1. Li2MgZnH6 in R3, pressurized to 6 GPa: r²SCAN frequency of the lowest Γ-point optical mode (negative values denote imaginary frequencies) 164.1 cm⁻¹, mean high-frequency relative permittivity 4.466, zero-frequency electronic refractive index (directional average) 2.113, extraordinary minus ordinary refractive index 0.029
2. LaFI2 in P63/mmc: LDA calculated VBM–CBM gap 2.45 eV
3. KBrI2 in P63/mmc: LDA (remark: doubtful) harmonic average of the effective mass of holes over crystal directions 1.409 m0
4. Ba2PtO4 in Pbam: HSE06 frequency of the lowest Γ-point optical mode (negative values denote imaginary frequencies) 54.56 cm⁻¹
5. Cu10InSn in C2/m: HSE12s+SOC calculated VBM–CBM gap 0.00 eV
6. Ba2CaWO6 in C2/m, uniaxial [001] strain of +2%: rev-vdW-DF2 V/N 15.2 Å³ per atom [experimental value: unstrained Ba2CaWO6 (I4/m): volume = 14.81 Å³/atom (diffraction)]
7. Au4CuSn3 in Pmm2: r²SCAN (remark: without LO-TO splitting) maximum zone-center phonon frequency (no LO-TO splitting) 176 cm⁻¹
8. Y2CuPd in Fm-3m: r²SCAN ΔH_f -0.57 eV per atom